crystal  space group  case  observed  functional  remark  result
tetragonal Ag1 Br7 Rb2  #139  -  -  HSE06  -  CBM effective mass 0.32 m0
trigonal Ag3 C6 Cd1 K1 N6  #149  -  -  PBEsol  -  formation energy from the elements 0.29 eV/atom
TiIrCoRu  F-43m  -  -  r²SCAN  -  magnetization M 1.01 Bohr magnetons per atom
tetragonal FeGe2 (iron digermanide)  #123  antiferromagnetic order between adjacent (100) planes  FeGe2 (I4/mcm): ordered moment 1.2 μB (for Fe)  WC  -  average DOS within approximately ±0.4 eV of the Fermi level 0.582 states/eV per atom; maximum spin magnetic moment on a single atom 0.000 Bohr magnetons
chlorothiazide (C7H6ClN3O4S2)  #1  (001) biaxial strain, ε = +1.5%  -  r²SCAN+D3(BJ)  -  calculated lowest direct bandgap 3.755 eV
Fe2Ni9Pb  P4/mmm  on the lattice of Fe2Ni9Ge  -  HSE06  -  average DOS within approximately ±0.4 eV of the Fermi level 0.263 states/eV per atom; spin polarization near the Fermi level -12.09 %; maximum spin magnetic moment on a single atom 3.504 Bohr magnetons
PbSn2ZnTe4  P4mm  -  -  r²SCAN  -  formation energy from the elements -0.26 eV/atom
orthorhombic Cd1 Mg1 O2  #36  -  -  HSE06  -  calculated lowest direct bandgap 1.976 eV
rhombohedral Co1 Nb1  #166  -  -  HISS  -  calculated E_gap 0.00 eV
hexagonal Cu1 Na6 S4  #186  -  -  PET-OMat-S (machine-learned potential)  -  formation energy from the elements -0.90 eV/atom
tetragonal Al2 Hg1 Ni3  #123  -  -  PET-OMat-S (machine-learned potential)  -  volume 13.2 A^3/atom
rhombohedral As4 Ga6 In1 P3  #160  (0001) biaxial strain, ε = +3%  -  PBEsol  -  hole effective mass m_h* harmonically averaged over directions 0.228 m0; elastic strain energy 18.57 meV/atom; half-trace of the in-plane stress tensor (compression negative) 4.331 GPa
monoclinic Pd2 S3 Se1  #4  under biaxial strain of -2.4% in the (001) plane, other dimensions fixed  -  optB86b-vdW  doubtful: the gap is so narrow that the bands may be crossed or inverted  calculated E_gap 0.05 eV
orthorhombic Ga2 Ir2 Mg1 Ni1 Zr3  #38  -  -  HSE06  -  calculated E_gap 0.00 eV
Mg2CdZnTe4  I-42m  +2% biaxial strain in the (001) plane, other dimensions held  -  HSE06  -  calculated E_gap 2.25 eV
cubic In1 Pt2 Zr1  #221  -  -  PET-OMAD-S (machine-learned potential)  -  volume 18.1 A^3/atom